Computed values

In the lab, SrAu5 (P6/mmm) shows a = 5.627, c = 4.616 Å (diffraction). r2SCAN predicts that SrAu5 in P6/mmm, hexagonal has a cell parameter a of 5.645 Å and a lattice constant c of 4.641 Å.
PBE gives ordered Ge0.5Si0.5O2 in P2_1/c, monoclinic a cell parameter a of 5.168 Å, a b of 4.367 Å and a lattice constant c of 5.168 Å.